DFT results

According to HSE06, tetragonal Cu1 Si2 Zr1 (space group P4/nmm) (lattice fixed to that of ZrCuGe2) has a calculated band-gap energy of 0.0 eV. According to r2SCAN+D3(BJ)-ATM, KNaGe2H6 (space group Pm) has an atomic volume of 15 Å^3/atom. According to LAK, orthorhombic Co1 Pd1 Ti4 (space group Cmmm) (remark: doubtful: it includes the strain energy of another functional's geometry) has an E_form of -0.2 eV/atom. At the HSE03 level, Nb6RhAu (space group Pm-3) shows a B0 of 210 GPa. According to PBEsol, orthorhombic B4 In1 Ti3 (space group Pmmm) has an E_form of -0.8 eV/atom. At the BEEF-vdW level, trigonal Hf3 S1 Se3 Te2 (space group P3m1) shows an E_form of -1.2 eV/atom. According to vdW-DF3-opt2, rhombohedral Cs1 F6 I1 (space group R-3) (+2% isotropic strain within the (10-10) plane) has an atomic volume of 19 Å^3/atom. At the vdW-DF3-opt1 level, VIr2Ni2 (space group C2/m) shows an atomic volume of 12 Å^3/atom. According to PET-OMAD-S (machine-learned potential), LaPt3Ga4 (space group P4/mmm) (remark: without LO-TO splitting) has a highest phonon wavenumber at q = 0 (without LO–TO splitting) of 195 cm^-1. At the PBEsol level, NiAs-type BeTe (space group P63/mmc) shows an atomic volume of 19 Å^3/atom. At the M06 level, rhombohedral ordered Ga0.4Al0.6N (space group R3m) shows a calculated band-gap energy of 5.0 eV. When Ga0.4Al0.6N (alloy, P63mc) is measured, the band gap is 5.0 eV (film, 10 K, band-edge photoluminescence peak). At the PBEsol level, tetragonal Ag1 As2 In3 S2 (space group P-4m2) (at 1.5 gigapascals) shows a lowest optical phonon frequency at Γ (imaginary shown as negative) of 32.13 cm^-1. At the r²SCAN level, rhombohedral C3 Ta2 Ti2 (space group R3m) shows a calculated band-gap energy of 0.0 eV. At the PET-OMAD-S (machine-learned potential) level, hexagonal Ca3 Ga2 Mg3 (space group P-62m) shows an atomic volume of 26 Å^3/atom. According to r²SCAN, HfNiP (space group P-6m2) has a lowest optical phonon frequency at Γ (imaginary shown as negative) of 132.5 cm^-1. At the HSE12 level, Pb4Hg2Se4TeS (space group Cm) shows an atomic volume of 34 Å^3/atom. At the optB88-vdW level, isokite (CaMgPO4F) (+2.25% shear deformation between [100] and [010]) shows a calculated lowest direct bandgap of 5.920 eV. At the HSE06 level, monoclinic Cr1 La2 Mo1 O8 (space group C2) (remark: doubtful) shows an atomic volume of 14 Å^3/atom. At the r²SCAN level, rhombohedral Mg2 Nb1 O6 Ti1 (space group R3) shows an atomic volume of 11 Å^3/atom. At the LDA level, tetragonal ordered Cs0.5Rb0.5MgBi (space group P4mm) shows an E_form of -0.6 eV/atom. According to r²SCAN, orthorhombic Ag2 Ge1 S3 (space group Cmc2_1) has an atomic volume of 22 Å^3/atom. Experimentally, it has a volume of 22.06 Å³/atom (diffraction). At the PBEsol level, tetragonal Hf1 In2 (space group P4/mmm) (remark: doubtful: two programs disagree under PBEsol) shows a ρph(300 K) in the ab plane of 13.40 μΩ·cm. According to r²SCAN, tetragonal Be1 Mg1 P4 Si2 (space group I-4) has an electron effective mass of 0.38 m_e. At the MACE-MPA-0 (machine-learned potential) level, rhombohedral Mg1 O6 Sc2 Si1 (space group R-3) shows a Voigt–Reuss–Hill shear modulus of 91.43 GPa, a Hill-averaged Young's modulus of 225.8 GPa, an elastic constant C11 of 320.2 GPa, an elastic constant C12 of 117.1 GPa, an elastic constant C13 of 41.32 GPa and an elastic constant C33 of 260.6 GPa.